## SnSi2Ge3 in I-4m2
LDA results
modulus of rigidity (Hill average): 52.09 GPa
polycrystalline Young's modulus (Hill): 126.7 GPa
second-order elastic constant C$_{11}$: 152.0 GPa
second-order elastic constant C$_{12}$: 22.84 GPa
second-order elastic constant C$_{13}$: 48.33 GPa

## WHfCN in P4/mmm
SevenNet-l3i5 (machine-learned potential) results
modulus of rigidity (Hill average): 88.71 GPa
polycrystalline Young's modulus (Hill): 240.2 GPa
second-order elastic constant C$_{11}$: 380.5 GPa
second-order elastic constant C$_{12}$: 259.8 GPa
second-order elastic constant C$_{13}$: 126.5 GPa
second-order elastic constant C$_{33}$: 693.3 GPa

## NbW$_{3}$Si$_{4}$ in Pmm2
PET-OMAD-S (machine-learned potential) results
modulus of rigidity (Hill average): 57.38 GPa
polycrystalline Young's modulus (Hill): 156.8 GPa

## ScNbB$_{2}$ in Pmc2$_{1}$
MACE-MPA-0 (machine-learned potential) results
modulus of rigidity (Hill average): 114.9 GPa
polycrystalline Young's modulus (Hill): 279.7 GPa
Poisson's ratio from the Hill-averaged bulk and shear moduli: 0.217
isotropic aggregate V$_{P}$: 7.660 km/s
polycrystalline shear wave velocity: 4.603 km/s
Debye temperature derived from elastic moduli: 658.2 K

## zinc-blende gallium(III) phosphide in F-43m
PBEsol results
modulus of rigidity (Hill average): 53.21 GPa
polycrystalline Young's modulus (Hill): 132.0 GPa
second-order elastic constant C$_{11}$: 134.4 GPa
second-order elastic constant C$_{12}$: 59.62 GPa
second-order elastic constant C$_{44}$: 67.39 GPa
measured: shear modulus 56.5 GPa, Young's modulus 139 GPa (polycrystal, 298 K), C11 141.2 GPa (cubic ZnS structure), C12 63 GPa (zincblende), C44 70.3 GPa (cubic)

## YInN$_{2}$ in P4/mmm
PBEsol results
modulus of rigidity (Hill average): 107.7 GPa
polycrystalline Young's modulus (Hill): 265.7 GPa
second-order elastic constant C$_{11}$: 320.8 GPa
second-order elastic constant C$_{12}$: 79.48 GPa
second-order elastic constant C$_{13}$: 99.34 GPa
second-order elastic constant C$_{33}$: 300.4 GPa

## rock-salt gallium(III) arsenide in Fm-3m
PET-OMat-S (machine-learned potential) results
modulus of rigidity (Hill average): 18.96 GPa
polycrystalline Young's modulus (Hill): 51.45 GPa
energy relative to wurtzite: 322.8 meV/atom
Poisson's ratio from the Hill-averaged bulk and shear moduli: 0.357
isotropic aggregate V$_{P}$: 3.725 km/s
polycrystalline shear wave velocity: 1.757 km/s
measured: GaAs (F-43m): Young's modulus 116 GPa, Poisson's ratio 0.244 (isotropic average of measured elastic constants), longitudinal speed of sound 5.24 km/s, transverse speed of sound 3.35 km/s (300 K); GaAs (phase not stated): shear modulus 46.6 GPa (isotropic average)

## In$_{5}$P$_{4}$Sb in I-4
MACE-MPA-0 (machine-learned potential) results
modulus of rigidity (Hill average): 25.32 GPa
polycrystalline Young's modulus (Hill): 66.81 GPa
second-order elastic constant C$_{11}$: 89.42 GPa
second-order elastic constant C$_{12}$: 43.99 GPa
second-order elastic constant C$_{13}$: 51.08 GPa
second-order elastic constant C$_{33}$: 82.75 GPa

## L12 Ni$_{3}$Pd
SevenNet-l3i5 (machine-learned potential) results
modulus of rigidity (Hill average): 62.49 GPa
polycrystalline Young's modulus (Hill): 168.5 GPa
second-order elastic constant C$_{11}$: 237.7 GPa
second-order elastic constant C$_{12}$: 158.7 GPa
second-order elastic constant C$_{44}$: 84.99 GPa
Poisson's ratio from the Hill-averaged bulk and shear moduli: 0.348

## In$_{3}$P$_{2}$As in Imm2
GFN1-xTB (tight binding) results
modulus of rigidity (Hill average): 21.25 GPa
polycrystalline Young's modulus (Hill): 57.25 GPa
Poisson's ratio from the Hill-averaged bulk and shear moduli: 0.347
Vickers hardness H$_{V}$ from an empirical formula: 3.209 GPa
isotropic aggregate V$_{P}$: 4.287 km/s
polycrystalline shear wave velocity: 2.076 km/s

## cubic lead hafnate
optB88-vdW results
modulus of rigidity (Hill average): 91.67 GPa
polycrystalline Young's modulus (Hill): 233.9 GPa
second-order elastic constant C$_{11}$: 341.9 GPa
second-order elastic constant C$_{12}$: 90.19 GPa
second-order elastic constant C$_{44}$: 73.98 GPa

## Li$_{2}$BiNbO$_{6}$ in R3
PET-OMAD-S (machine-learned potential) results
modulus of rigidity (Hill average): 70.04 GPa
polycrystalline Young's modulus (Hill): 172.3 GPa
second-order elastic constant C$_{11}$: 181.6 GPa
second-order elastic constant C$_{12}$: 40.32 GPa
second-order elastic constant C$_{13}$: 79.60 GPa
second-order elastic constant C$_{33}$: 209.9 GPa

## TiSiC$_{2}$ in P3m1
MACE-MPA-0 (machine-learned potential) results
modulus of rigidity (Hill average): 70.69 GPa
polycrystalline Young's modulus (Hill): 185.4 GPa
second-order elastic constant C$_{11}$: 293.3 GPa
second-order elastic constant C$_{12}$: 131.3 GPa
second-order elastic constant C$_{13}$: 90.20 GPa
second-order elastic constant C$_{33}$: 273.6 GPa

## CoNi$_{2}$Cu in R3m
EAM (force field) results
modulus of rigidity (Hill average): 74.57 GPa
polycrystalline Young's modulus (Hill): 194.0 GPa
second-order elastic constant C$_{11}$: 289.1 GPa
second-order elastic constant C$_{12}$: 112.8 GPa
second-order elastic constant C$_{13}$: 87.33 GPa
second-order elastic constant C$_{33}$: 305.0 GPa

## MgCr$_{4}$Te$_{8}$ in R-3m
MACE-MPA-0 (machine-learned potential) results
modulus of rigidity (Hill average): 14.54 GPa
polycrystalline Young's modulus (Hill): 37.91 GPa
Poisson's ratio from the Hill-averaged bulk and shear moduli: 0.304
isotropic aggregate V$_{P}$: 2.976 km/s
polycrystalline shear wave velocity: 1.580 km/s
Debye temperature derived from elastic moduli: 174.2 K

## TaNb$_{2}$CN$_{2}$ in C2
PET-MAD-S 1.6 (machine-learned potential) results
modulus of rigidity (Hill average): 197.6 GPa
polycrystalline Young's modulus (Hill): 475.2 GPa
Poisson's ratio from the Hill-averaged bulk and shear moduli: 0.202
isotropic aggregate V$_{P}$: 7.220 km/s
polycrystalline shear wave velocity: 4.411 km/s
Debye temperature derived from elastic moduli: 650.4 K

## ZrSSe in P-3m1
PET-OMat-S+D3(BJ) (machine-learned potential) results
modulus of rigidity (Hill average): 27.10 GPa
polycrystalline Young's modulus (Hill): 66.01 GPa
second-order elastic constant C$_{11}$: 116.1 GPa
second-order elastic constant C$_{12}$: 24.08 GPa
second-order elastic constant C$_{13}$: 12.53 GPa
second-order elastic constant C$_{33}$: 50.96 GPa

## HgZnSeTe in R3m
RPBE results
remark: doubtful
modulus of rigidity (Hill average): 14.08 GPa
polycrystalline Young's modulus (Hill): 37.56 GPa
second-order elastic constant C$_{11}$: 60.89 GPa
second-order elastic constant C$_{12}$: 29.29 GPa
second-order elastic constant C$_{13}$: 23.04 GPa
second-order elastic constant C$_{33}$: 67.03 GPa

## Ba2ZrNbO6 in P4/mmm
MACE-MPA-0 (machine-learned potential) results
modulus of rigidity (Hill average): 76.98 GPa
polycrystalline Young's modulus (Hill): 197.5 GPa
second-order elastic constant C$_{11}$: 284.8 GPa
second-order elastic constant C$_{12}$: 84.88 GPa
second-order elastic constant C$_{13}$: 86.00 GPa
second-order elastic constant C$_{33}$: 279.1 GPa

## Ir2PtNiGe4 in Pm
PET-OMat-S (machine-learned potential) results
modulus of rigidity (Hill average): 67.37 GPa
polycrystalline Young's modulus (Hill): 176.2 GPa
Poisson's ratio from the Hill-averaged bulk and shear moduli: 0.308
isotropic aggregate V$_{P}$: 4.440 km/s
polycrystalline shear wave velocity: 2.340 km/s
Debye temperature derived from elastic moduli: 311.3 K

## MnPtNi2 in R-3m
PET-OMat-S (machine-learned potential) results
remark: not the ground state
modulus of rigidity (Hill average): 70.03 GPa
polycrystalline Young's modulus (Hill): 182.5 GPa
second-order elastic constant C$_{11}$: 264.7 GPa
second-order elastic constant C$_{12}$: 91.34 GPa
second-order elastic constant C$_{13}$: 96.23 GPa
second-order elastic constant C$_{33}$: 297.9 GPa

## Ag$_{5}$CuGe$_{2}$ in Pmm2
MACE-MPA-0 (machine-learned potential) results
modulus of rigidity (Hill average): 15.30 GPa
polycrystalline Young's modulus (Hill): 43.11 GPa
Poisson's ratio from the Hill-averaged bulk and shear moduli: 0.408
isotropic aggregate V$_{P}$: 3.304 km/s
polycrystalline shear wave velocity: 1.300 km/s
Debye temperature derived from elastic moduli: 170.1 K

## Pd$_{4}$Ni$_{4}$Ge$_{3}$Si$_{5}$ in Pm
MACE-MPA-0 (machine-learned potential) results
modulus of rigidity (Hill average): 57.41 GPa
polycrystalline Young's modulus (Hill): 151.3 GPa

## MgPdZn in Imma
SevenNet-l3i5 (machine-learned potential) results
modulus of rigidity (Hill average): 33.07 GPa
polycrystalline Young's modulus (Hill): 89.62 GPa

## La$_{2}$GeSiO$_{7}$ in Cm
MACE-MPA-0 (machine-learned potential) results
modulus of rigidity (Hill average): 31.19 GPa
polycrystalline Young's modulus (Hill): 85.05 GPa
Poisson's ratio from the Hill-averaged bulk and shear moduli: 0.364
isotropic aggregate V$_{P}$: 5.530 km/s
polycrystalline shear wave velocity: 2.560 km/s
Debye temperature derived from elastic moduli: 343.9 K

## titanium in Fm-3m
GFN1-xTB (tight binding) results
modulus of rigidity (Hill average): 62.96 GPa
polycrystalline Young's modulus (Hill): 166.3 GPa
second-order elastic constant C$_{11}$: 226.2 GPa
second-order elastic constant C$_{12}$: 119.1 GPa
second-order elastic constant C$_{44}$: 70.14 GPa
Poisson's ratio from the Hill-averaged bulk and shear moduli: 0.321
measured: Ti (P63/mmc): Young's modulus 115.7 GPa (293 K), Poisson's ratio 0.345 (polycrystal); Ti (α (hcp), P63/mmc): shear modulus 44 GPa (293 K)

## BaSrInTaO$_{6}$ in F-43m
SevenNet-l3i5 (machine-learned potential) results
modulus of rigidity (Hill average): 37.73 GPa
polycrystalline Young's modulus (Hill): 104.1 GPa
second-order elastic constant C$_{11}$: 253.7 GPa
second-order elastic constant C$_{12}$: 89.12 GPa
second-order elastic constant C$_{44}$: 21.02 GPa

## VTi$_{3}$Si$_{8}$ in Pmm2
PET-OMAD-S (machine-learned potential) results
modulus of rigidity (Hill average): 95.84 GPa
polycrystalline Young's modulus (Hill): 233.8 GPa
Poisson's ratio from the Hill-averaged bulk and shear moduli: 0.220
isotropic aggregate V$_{P}$: 7.917 km/s
polycrystalline shear wave velocity: 4.743 km/s
Debye temperature derived from elastic moduli: 654.3 K

## Pb2MgSeTe2 in P3m1, at 3 GPa
r²SCAN+D3(BJ) results
modulus of rigidity (Hill average): 30.04 GPa
polycrystalline Young's modulus (Hill): 77.95 GPa
second-order elastic constant C$_{11}$: 97.48 GPa
second-order elastic constant C$_{12}$: 40.91 GPa
second-order elastic constant C$_{13}$: 51.85 GPa

## Pb$_{2}$FeCoO$_{6}$ in Fm-3m
PET-OMat-S (machine-learned potential) results
modulus of rigidity (Hill average): 54.05 GPa
polycrystalline Young's modulus (Hill): 141.1 GPa
second-order elastic constant C$_{11}$: 160.8 GPa
second-order elastic constant C$_{12}$: 100.8 GPa
second-order elastic constant C$_{44}$: 80.09 GPa
Poisson's ratio from the Hill-averaged bulk and shear moduli: 0.305

## Au$_{2}$AgIn in P-6m2
PET-OMat-S (machine-learned potential) results
modulus of rigidity (Hill average): 12.64 GPa
polycrystalline Young's modulus (Hill): 35.70 GPa
second-order elastic constant C$_{11}$: 67.52 GPa
second-order elastic constant C$_{12}$: 61.59 GPa
second-order elastic constant C$_{13}$: 54.47 GPa
second-order elastic constant C$_{33}$: 177.2 GPa

## cesium hexafluorostannate in P-3m1
CHGNet 0.3.0 (machine-learned potential) results
modulus of rigidity (Hill average): 7.22 GPa
polycrystalline Young's modulus (Hill): 19.32 GPa
second-order elastic constant C$_{11}$: 31.31 GPa
second-order elastic constant C$_{12}$: 15.39 GPa
second-order elastic constant C$_{13}$: 14.31 GPa
second-order elastic constant C$_{33}$: 28.22 GPa